Computed values

Task: estimate the PBEsol result for Br1 K1 S3 (R3m, No. 160).
Answer: calculated direct band gap 1.564 eV

Q: What does PET-MAD-S 1.6 (machine-learned potential) give for VTiC (R3m)?
A: The lowest Γ-point phonon frequency excluding acoustic modes (imaginary reported as negative) is 257.4 1/cm.

Q: What does PBEsol give for NaCl-type SrSe?
A: The incompressibility is 47 GPa.
As measured, it has a bulk modulus of 45.2 GPa (powder).

Q: What does r2SCAN give for beta-Sn?
A: The product of resistivity and electron mean free path in the ab plane is 8.242 10⁻¹⁶ Ω m² and the ρλ figure of merit for c-axis transport is 9.375 10⁻¹⁶ Ω m².

Task: estimate the CHGNet 0.3.0+D3(BJ) (machine-learned potential) result for ZB GaAs (+4.5% isotropic strain within the (001) plane).
Answer: E_strain 5.609 meV/atom and ⟨σ∥⟩ (tension positive) 0.992 GPa

Q: What does PBEsol give for B3 In1 N4 (P-43m, No. 215) (+1.5% isotropic strain within the (001) plane)?
A: The Poisson's ratio (Voigt–Reuss–Hill average) is 0.265, the aggregate compressional wave velocity VP is 9.309 km s⁻¹, the aggregate shear-wave velocity VS is 5.265 km s⁻¹ and the θD^el is 867.9 K.

Task: estimate the PBEsol result for ordered In0.5Al0.5N (R3m, No. 160).
Answer: atomic volume 12.9 A^3/atom

Q: What does PET-OMAD-S (machine-learned potential) give for Ag3Pb (Pm-3m)?
A: The aggregate shear-wave velocity VS is 1.253 km s⁻¹ and the θD^el is 157.3 K.

Q: What does rigid-ion Morse (force field) give for rutile SnO2 (P42/mnm, No. 136) (-1.5% isotropic strain within the (001) plane)?
A: The atomic volume is 11.7 A^3/atom.
In experiments on unstrained SnO2 (P42/mnm), the volume is 11.92 Å³/atom (diffraction).

Task: estimate the r2SCAN result for chalcopyrite CuTlSe2.
Answer: ΔEf -0.30 eV atom⁻¹
Measurements on CuTlSe2 (I-42d) find a formation enthalpy of -97.2 kJ/mol (298 K, EMF).

Task: estimate the PBEsol result for Ag2 Sn2 Sr1 (I4/mmm, No. 139) (remark: without LO-TO splitting).
Answer: highest Γ-point phonon frequency 174 1/cm

Task: estimate the TASK result for ordered ZnS0.5Te0.5 (P-4m2, No. 115).
Answer: calculated bandgap energy 2.27 eV
In experiments on ZnS0.5Te0.5 (alloy), the band gap is 2.36 eV.

Task: estimate the MACE-MPA-0 (machine-learned potential) result for IrO2 (P42/mnm) (-1.5% biaxial strain in the (100) plane).
Answer: E_strain 3.703 meV/atom and ⟨σ∥⟩ (tension positive) -3.529 GPa

Q: What does PBEsol give for Ag1 Ru1 Ti1 W1 (P4mm, No. 99) (remark: without LO-TO splitting)?
A: The highest Γ-point phonon frequency is 260 1/cm.

Q: What does PBEsol give for Al4Sb3As (P-43m)?
A: The Vickers hardness predicted by an empirical model is 4.667 GPa, the aggregate compressional wave velocity VP is 4.900 km s⁻¹, the aggregate shear-wave velocity VS is 2.740 km s⁻¹ and the θD^el is 300.4 K.

Q: What does PBEsol give for InAl2As3 (Imm2)?
A: The lowest Γ-point phonon frequency excluding acoustic modes (imaginary reported as negative) is 64.94 1/cm, the directionally averaged lattice thermal conductivity κL at 300 K is 20.26 W/mK and the direction-averaged lattice contribution to the thermal conductivity at 300 K with every element isotopically pure is 20.30 W/mK.